Calculated properties

Compound, Space group, Theory, Mean atomic volume [Å³/atom], expt.
orthorhombic titanium vanadium silicide (TiVSi4), "Amm2, No. 38", PET-OMAD-S (machine-learned potential), 13, -
trigonal Cu-Ag-In-Sn compound CuAgInSn, "P3m1, No. 156", MACE-MPA-0 (machine-learned potential), 22, -
rhombohedral GeCrTe3, "R-3, No. 148", r2SCAN+D3(BJ), 28, "volume = 27.36 Å³/atom (270 K, diffraction)"
rhombohedral InGaPAs, "R3m, No. 160", PET-MAD-S 1.6 (machine-learned potential), 24, -
B1 NbC, -, DFT (LDA), 11, volume = 11.16 Å³/atom (diffraction)
monoclinic indium aluminum gallium nitride (In3Al2GaN6), "Cm, No. 8", DFT (r2SCAN), 13, -
hexagonal titanium selenide (TiSe), "P6_3/mmc, No. 194", SevenNet-0 (machine-learned potential), 17, volume = 17.06 Å³/atom (diffraction)
monoclinic MgVSbO6, "Cm, No. 8", DFT-PBEsol, 12, -
ScAlO3, R3c, PBE+rVV10L, 10, "ScAlO3 (Pnma): volume = 9.30 Å³/atom (293 K, diffraction)"
NaCl-type BaSe, -, DFT-PBE, 37, volume = 35.94 Å³/atom (diffraction)
tetragonal Ir-Pt compound IrPt, "P4/mmm, No. 123", DFT-PBEsol, 15, -
tetragonal cobalt nickel silicide (Co2NiSi6), "I4/mmm, No. 139", PET-OMAD-S (machine-learned potential), 13, -